Benchmark for C8H8ClN3S (P-1)

Volume. Calculations give 10.78 Å³/atom with r2SCAN+rVV10. In the lab it is 11.30 Å³/atom (173 K, diffraction).